[PBE+D4] hexagonal YbC6 [P63/mmc, #194], -1.5% (0001) biaxial strain: near-Fermi-level density of states (DOS, window half-width ≈ 0.4 eV) = 0.197 states/eV per atom, strain energy Es = 12.71 meV/atom, average in-plane stress (tensile positive) = -13.65 GPa
[HSE06] trigonal LaAgOSe [P3m1, #156]: calculated energy gap = 0.94 eV
[PBEsol] monoclinic HfZr5C3N3 [Cm, #8]: calculated energy gap = 0.00 eV
[r²SCAN] tetragonal MoTi3NbN5 [I4mm, #107]: heat of formation = -1.46 eV atom⁻¹
[PET-OMat-S (machine-learned potential)] tetragonal YAlN2 [P4/mmm, #123]: cell volume per atom = 12.2 A^3/atom
[SevenNet-0 (machine-learned potential)] tetragonal Pb2AlNbO6 [P4/mmm, #123]: cell volume per atom = 12.7 A^3/atom
[PBE] trigonal IrCo2Ni [P3m1, #156], -0.5% uniaxial strain parallel to [1-100]: mean ε_trans = 0.142 %
[PBE] orthorhombic ordered Hf0.75Zr0.25O2 [Amm2, #38]: heat of formation = -3.49 eV atom⁻¹
[PBEsol+D3(BJ)] CsCl-type CsI, pressurized to 4.5 GPa: cell volume per atom = 35.7 A^3/atom [lab value: CsI (Pm-3m) at ambient pressure: volume = 47.62 Å³/atom (diffraction)]
[PBEsol] rhombohedral ordered GaP0.8As0.2 [R3m, #160]: reciprocal of the direction-averaged inverse hole effective mass = 0.194 mₑ
[r²SCAN] trigonal MgZnSSe [P3m1, #156]: cell volume per atom = 22.7 A^3/atom
[PBE] rhombohedral SnGe2C2 [R3m, #160]: near-Fermi-level density of states (DOS, window half-width ≈ 0.2 eV) = 0.293 states/eV per atom
[PBE] orthorhombic SnC7 [Pmm2, #25]: near-Fermi-level density of states (DOS, window half-width ≈ 0.2 eV) = 0.060 states/eV per atom
[PBEsol] monoclinic ZrMoSi4 [P2, #3], -0.8% (010) biaxial strain: near-Fermi-level density of states (DOS, window half-width ≈ 0.4 eV) = 0.299 states/eV per atom, strain energy Es = 2.440 meV/atom, average in-plane stress (tensile positive) = -3.204 GPa
[PBE+D3] H2ZnO2, sheet, in-plane εxx = εyy = +1%: calculated Eg^dir = 2.965 eV
[PBE] tetragonal Mn6InGaC2 [P4/mmm, #123], -3% (001) biaxial strain: net magnetization = 0.95 μB per atom